DFT results

GGA-PBEsol run on Pb2SSe (Pmmn, No. 59), lattice fixed to that of Sn2SSe (remark: without LO-TO splitting) finished: ω_max(Γ) = 215 1/cm
GGA-PBE run on rhombohedral FeF3 (R-3c, No. 167), (0001) biaxial strain, ε = +3% finished: total magnetic moment per atom = 0.00 μB per atom
GGA-PBEsol run on TiZrSi2 (Pmn21, No. 31) finished: density of states N(E) averaged over approximately E_F ± 0.2 eV = 0.302 states/eV per atom
GGA-PBEsol run on AlGa2InSb4 (P1, No. 1), ordered, space group P1, 67% unlike pairs finished: ΔE vs. Cm order = -0.205 meV per atom
LDA run on Rb6ClBr5 (C2/m, No. 12), ε_biax = +1% in the (100) plane, all other strains zero finished: computed E_g = 3.81 eV
GGA-PBEsol run on AlGaN2 (I-42d, No. 122) finished: cell volume per atom = 10.9 Å³ per atom
GGA-PBE run on Al2Ga2N3As (P3m1, No. 156), shear strain of +3.6% between the [0001] and [1-100] directions finished: computed E_g = 0.00 eV
revTPSS run on ReWO6 (P4/mmm, No. 123), shear strain of +3.6% between the [001] and [100] directions finished: density of states N(E) averaged over approximately E_F ± 0.2 eV = 0.169 states/eV per atom
r²SCAN run on Sb2MnO5 (Cmc21, No. 36) finished: maximum local spin moment = 4.410 μ_B
r²SCAN run on anatase TiO2 (I41/amd, No. 141), (001) biaxial strain, ε = +3% finished: cell volume per atom = 11.6 Å³ per atom; vs experimental value: unstrained TiO2 (I41/amd): volume = 11.35 Å³/atom (298 K, diffraction)
GGA-PBE run on TiCs2Cl6 (Fm-3m, No. 225), external pressure of 4.5 GPa (remark: doubtful) finished: hole effective mass (harmonic mean over directions) = 1.523 m_e
LDA run on ZrCl4 (P2/c) finished: cell volume per atom = 24.6 Å³ per atom; vs experimental value: volume = 27.82 Å³/atom (diffraction)
GGA-PBEsol run on LaBi2 (Cmmm), on the lattice of LaSn2 finished: density of states N(E) averaged over approximately E_F ± 0.2 eV = 0.436 states/eV per atom
HSE06@PBE run on Hf3S4Se2, sheet finished: ionization potential (IP) = 6.46 eV
HSE run on GaInAl2S6 (P-6m2, No. 187) finished: computed E_g^dir = 1.246 eV
PET-OMat-S (machine-learned potential) run on Cd2AsCl (P3m1, No. 156) (remark: without LO-TO splitting) finished: ω_max(Γ) = 202 1/cm
PET-OMAD-S (machine-learned potential) run on ZnSnSe2 (I4/mcm, No. 140) (remark: doubtful) finished: ΔH_f = -0.05 eV atom⁻¹
GGA-PBE run on NbTa3Si4 (Pmm2) finished: density of states N(E) averaged over approximately E_F ± 0.2 eV = 0.352 states/eV per atom
vdW-DF run on Al4CuCdO8 (F-43m, No. 216), ε_biax = +2% in the (001) plane, all other strains zero (remark: doubtful) finished: density of states N(E) averaged over approximately E_F ± 0.4 eV = 0.250 states/eV per atom, spin polarisation in the vicinity of the Fermi level = -70.89 %
GFN1-xTB (tight binding) run on ZrSi5N8 (R-3m) finished: computed E_g = 1.29 eV
SevenNet-l3i5 (machine-learned potential) run on Ge3Si11 (R3m, No. 160) finished: ΔH_f = 0.01 eV atom⁻¹
GW (G0W0@PBE) run on zinc-blende BP (F-43m, No. 216) finished: computed E_g = 1.92 eV; vs experimental value: band gap = 2.1 eV (zincblende, 300 K)
MACE-MPA-0 (machine-learned potential) run on SnCoNi2 (F-43m, No. 216) (remark: not the ground state) finished: elastic stiffness coefficient c11 = 166.8 GPa, elastic stiffness coefficient c12 = 176.2 GPa, elastic stiffness coefficient c44 = 95.75 GPa
LDA run on Mo4S7Se (P3m1, No. 156), (0001) biaxial strain, ε = -1% finished: CBM effective mass = 0.57 m_e